DFT results

compound & space group & theory & result & measured \\
\hline
α-Sn & - & GFN1-xTB (tight binding) & arithmetic mean of the Voigt and Reuss shear moduli 17.59 GPa; Hill-averaged Young's modulus 47.97 GPa; c$_{11}$ 74.61 GPa; c$_{12}$ 50.91 GPa; c$_{44}$ 22.91 GPa & C11 69.1 GPa (α (diamond cubic)), C12 29 GPa (diamond), C44 36.2 GPa (inelastic neutron scattering); Sn (I41/amd): Young's modulus 50 GPa (293 K, annealed); Sn (tetragonal, I41/amd): shear modulus 20.4 GPa (polycrystal) \\
Ru$_2$PAs & Pmn2$_1$ & PET-MAD-S 1.6 (machine-learned potential) & arithmetic mean of the Voigt and Reuss shear moduli 84.57 GPa; Hill-averaged Young's modulus 219.1 GPa & - \\
Ti$_2$TaNbO$_8$ & Immm & MACE-MPA-0 (machine-learned potential) & arithmetic mean of the Voigt and Reuss shear moduli 78.01 GPa; Hill-averaged Young's modulus 206.6 GPa; highest phonon frequency at q = 0 for the cell used in the calculation 609.0 1/cm; formation energy referenced to the Cmmm phases of TiTaO$_4$ and TiNbO$_4$ -3.737 meV atom⁻¹; ν (Hill average) 0.324; longitudinal sound speed in the polycrystalline material 7.071 km/s & - \\
gamma-Ni & - & MACE-MPA-0 (machine-learned potential) & arithmetic mean of the Voigt and Reuss shear moduli 94.93 GPa; Hill-averaged Young's modulus 248.4 GPa; c$_{11}$ 290.1 GPa; c$_{12}$ 179.1 GPa; c$_{44}$ 136.0 GPa; ν (Hill average) 0.308 & shear modulus 76 GPa (electroformed), Young's modulus 207 GPa (bulk), C11 251 GPa (298 K), C12 147.3 GPa (cubic, single crystal, 298 K), C44 131.7 GPa (0 K), Poisson's ratio 0.31 (polycrystal, 295 K) \\